T2-phase sodium niobate; MACE-MPA-0+D3(BJ) (machine-learned potential); stiffness matrix element C44 79.32 GPa
Ge2 O8 Ta1 Y1 in I-4; PBEsol; stiffness matrix element C44 66.92 GPa; Poisson's ratio (Hill) 0.324; longitudinal sound velocity vl (polycrystalline) 6.768 km s⁻¹; vt (polycrystal) 3.452 km s⁻¹; Debye characteristic temperature from elastic data 525.6 K
α-germanium telluride; PBEsol; stiffness matrix element C44 42.55 GPa; Poisson's ratio (Hill) 0.185; longitudinal sound velocity vl (polycrystalline) 3.713 km s⁻¹; vt (polycrystal) 2.308 km s⁻¹; Debye characteristic temperature from elastic data 255.0 K; vs measured: Poisson's ratio 0.25 (rhombohedral, ceramic, 300 K, derived from ultrasonic sound velocities), longitudinal speed of sound 3.384 km/s (rhombohedral, ceramic, 300 K, ultrasonic flaw detector), transverse speed of sound 1.74 km/s (polycrystal, 300 K, resonant ultrasound), Debye temperature 166 K (calorimetric, low-temperature limit)
ZnSiN₂ (zinc silicon nitride) in R3m; PET-OMAD-S (machine-learned potential); stiffness matrix element C44 74.80 GPa
Ti3Pt3GeSi2 in P-62m; PET-OMat-S (machine-learned potential); stiffness matrix element C44 82.42 GPa; highest zone-center phonon frequency of the computed cell 404.1 1/cm; Poisson's ratio (Hill) 0.338; longitudinal sound velocity vl (polycrystalline) 5.009 km s⁻¹; vt (polycrystal) 2.479 km s⁻¹; Debye characteristic temperature from elastic data 332.7 K
RbNiCl₃ (rubidium nickel chloride) in P6₃/mmc; r2SCAN+rVV10; stiffness matrix element C44 2.87 GPa; largest atomic spin magnetic moment 1.592 μ_B; Poisson's ratio (Hill) 0.338; vs measured: ordered moment 1.5 μB (hexagonal, for Ni, 4.2 K)
H4 V2 Zr1 in I4₁/a; PET-OMat-S (machine-learned potential); stiffness matrix element C44 62.33 GPa; highest zone-center phonon frequency of the computed cell 1419 1/cm; Poisson's ratio (Hill) 0.328; longitudinal sound velocity vl (polycrystalline) 6.642 km s⁻¹; vt (polycrystal) 3.360 km s⁻¹; Debye characteristic temperature from elastic data 552.1 K
Cu2 O6 W1 Zr1 in R-3; PET-OMAD-S (machine-learned potential); stiffness matrix element C44 71.70 GPa; Poisson's ratio (Hill) 0.346; longitudinal sound velocity vl (polycrystalline) 6.382 km s⁻¹; vt (polycrystal) 3.100 km s⁻¹; Debye characteristic temperature from elastic data 464.9 K
Be1 Fe1 Ni1 Si1 in F-43m; PBEsol; stiffness matrix element C44 161.2 GPa; Poisson's ratio (Hill) 0.283; longitudinal sound velocity vl (polycrystalline) 7.696 km s⁻¹; vt (polycrystal) 4.234 km s⁻¹; Debye characteristic temperature from elastic data 661.9 K
Ag2 Al1 F5 in P4/mmm; RPBE (remark: doubtful: the cell is unstable against strain in DFT); stiffness matrix element C44 0.81 GPa; Poisson's ratio (Hill) 0.401
HfZr2TiN4 in P4/mmm; PET-MAD-S 1.6 (machine-learned potential); stiffness matrix element C44 100.0 GPa; Poisson's ratio (Hill) 0.247
Ti7CN6 in R-3m; SevenNet-l3i5 (machine-learned potential); stiffness matrix element C44 160.9 GPa; Poisson's ratio (Hill) 0.278
Au3 Ir2 Pt1 in P4mm; PET-MAD-S 1.6 (machine-learned potential); stiffness matrix element C44 32.63 GPa; highest zone-center phonon frequency of the computed cell 203.1 1/cm
O6 Pb1 Sr2 Ti1 in P4mm; PBE; stiffness matrix element C44 41.97 GPa; highest zone-center phonon frequency of the computed cell 723.7 1/cm; Poisson's ratio (Hill) 0.276; longitudinal sound velocity vl (polycrystalline) 4.754 km s⁻¹; vt (polycrystal) 2.644 km s⁻¹; Debye characteristic temperature from elastic data 359.5 K
Al3 Cu4 in R-3m; MACE-MPA-0 (machine-learned potential); stiffness matrix element C44 37.81 GPa
Ga1 In1 N2 in P3m1; r²SCAN; stiffness matrix element C44 62.80 GPa; Poisson's ratio (Hill) 0.298; longitudinal sound velocity vl (polycrystalline) 6.292 km s⁻¹; vt (polycrystal) 3.374 km s⁻¹; Debye characteristic temperature from elastic data 471.7 K